When Sc4Se3STe2 (C2, no. 5) is calculated with HISS, the computed energy band gap is 1.91 eV. We ran revM11 on Zn3SSe2 (P3m1, no. 156) and found that its computed energy band gap is 7.07 eV. When LaY3Pd4O10 (Pm, no. 6) (ε_biax = +1.2% in the (001) plane) is calculated with DFT-HSE06, the computed energy band gap is 2.82 eV. When As2GeO5 (Cmc21) is calculated with DFT-HSE06, the computed energy band gap is 3.81 eV. We ran BLYP on ZrTa3C4 (Cmmm, no. 65) and found that its computed energy band gap is 0.00 eV. We ran HISS on InAl3As4 (P3m1, no. 156) and found that its computed energy band gap is 2.18 eV. When TiZn (P4/nmm, no. 129) (using the TiAg cell parameters) is calculated with HISS, the computed energy band gap is 0.00 eV. When RhNiCu (P3m1) is calculated with optB88-vdW, the computed energy band gap is 0.00 eV. When Nb2N (R-3m, no. 166) is calculated with HISS, the computed energy band gap is 0.00 eV. As measured, Nb2N (phase not stated) has a band gap of 0 eV (a metal, no gap). When InBiTa2O8 (P-1) (-1.6% biaxial strain in the (001) plane) is calculated with RS-DDH+SOC, the computed energy band gap is 4.62 eV. When V3GaO8 (Cm) (-1.2% uniaxial strain along [010]) is calculated with PBEsol+DMFT, the computed energy band gap is 0.00 eV. We ran TM on InAl3N3Sb (P3m1, no. 156) and found that its computed energy band gap is 0.00 eV. We ran DD-r2SCANH on SrCaAuSb (F-43m) (+1.5% uniaxial strain along [100], other dimensions held) and found that its computed energy band gap is 0.82 eV. We ran RS-DDH on post-perovskite MgGeO3 (Cmcm) and found that its computed energy band gap is 5.69 eV. In the lab, MgGeO3 (Pbca) shows an optical gap of 5.68 eV (polycrystal, 295 K, diffuse reflectance). We ran MS2 on MgSn (P-6m2) (on the lattice of InSn) and found that its computed energy band gap is 0.00 eV. We ran DFT-HSE06 on BaMg2O3 (Immm, no. 71) and found that its computed energy band gap is 4.73 eV. When Zr2CrPt (Cmmm, no. 65) is calculated with DFT-HSE06, the computed energy band gap is 0.00 eV. We ran DFT-HSE06 on MgHg3SSe2Te (Cm) (+1.2% biaxial strain in the (100) plane) and found that its computed energy band gap is 0.72 eV. We ran HISS+SOC on P2S3 (P21/c) and found that its computed energy band gap is 3.59 eV. When SnSi4 (C2/m, no. 12) is calculated with DFT-r2SCAN, the computed energy band gap is 0.34 eV. We ran DFT-HSE06 on zinc-blende AlP (F-43m) and found that its computed energy band gap is 2.31 eV. Measurements on it find a band gap of 2.45 eV (300 K, indirect). When SiSnGe2O8 (Imm2, no. 44) is calculated with HSEsol, the computed energy band gap is 3.80 eV. We ran DFT-PBEsol on ZnAs (P-1, no. 2) (using the ZnP cell parameters) and found that its computed energy band gap is 0.00 eV. In experiments on unstrained ZnAs (Pbca), the band gap is 0.9 eV (diffuse reflectance). We ran DFT-PBEsol on Hf2TiRu3Fe3Si3 (Imm2) and found that its computed energy band gap is 0.25 eV. We ran HSE12+SOC on Cd2PdPtH8 (C2/m, no. 12) and found that its computed energy band gap is 0.00 eV. When Ni4Mg3In5 (P-43m, no. 215) (using the Pt4Mg3In5 cell parameters) is calculated with DFT-r2SCAN, the computed energy band gap is 0.00 eV. We ran DFT-r2SCAN on CuFe2IO6 (R3, no. 146) and found that its computed energy band gap is 0.52 eV. When SrRuCoAs2 (I-4m2, no. 119) is calculated with DFT-PBEsol, the computed energy band gap is 0.00 eV. When Au5Ag (Cmmm, no. 65) ([010] axis strained uniaxially by -1%) is calculated with DFT-r2SCAN, the computed energy band gap is 0.00 eV. When Ga2BP3 (P3m1, no. 156) is calculated with TPSSh, the computed energy band gap is 1.52 eV. We ran HISS on PtHg2Zn3 (P4/mmm, no. 123) and found that its computed energy band gap is 0.00 eV. We ran vdW-DF on CdIn4P4Se (R3m, no. 160) (+1.2% shear deformation between [1-100] and [11-20]) (remark: doubtful: the gap is so narrow that the bands may be crossed or inverted) and found that its computed energy band gap is 0.12 eV.